When a free-standing 2D crystal of InGa7Se8 is calculated with PET-OMat-S+D3(BJ) (machine-learned potential) (remark: doubtful: the cell and its end members may not have kept one structure), the mixing energy relative to isostructural InSe and GaSe sheets is 8.057 meV per atom.
When a neutral Sb vacancy (site 3 of 3) in Al2AsSb in P1 (24-atom cell) is calculated with HSE (remark: doubtful), the total spin magnetic moment of the cell is 0.000 μB and the maximum spin magnetic moment on a single atom is 0.000 μB.
When a sheet of VPt2Se6 in C2/m (1 layer) is calculated with PBE+D3(BJ), the cleaving energy is 0.7 J m⁻².
We ran PW91 on the (010) surface of orthorhombic PtSi in Pnma (5.5 Å film) (remark: doubtful: it includes the strain energy of another functional's geometry) and found that its γ_surf is 1.5 J m⁻².
When Li2AgSn (Fm-3m) is measured, a = 6.565 Å (diffraction). We ran LDA on Li2AgSn in Fm-3m and found that its unit-cell parameter a is 6.312 Å.
When the (010) facet of NiCu5 in No. 12 (d_slab = 3.8 Å) is calculated with GGA-PBEsol, the density of states N(E) averaged over approximately EF ± 0.2 eV is 0.575 states/eV per atom.
We ran GGA-PBE on a free-standing 2D crystal of Sn2ZrPtS4Se4 and found that its IP is 5.9 eV.
When SnPb3Te4 in No. 221 is calculated with GGA-PBE, the mean atomic volume is 35 Å³/atom.